Simulation summary

delafossite copper gallium oxide | DD-r2SCANH | calculated maximum gap around the Fermi energy 2.861 eV | calculated E$_{LUMO}$ − E$_{HOMO}$ 2.861 eV [experimental value: band gap 2.55 eV (powder, optical absorption)]
CuInSiTe4 (I-4), Zn substituting for In, 1 in 5 | DFT-PBEsol | calculated maximum gap around the Fermi energy 0.839 eV | calculated E$_{LUMO}$ − E$_{HOMO}$ 0.000 eV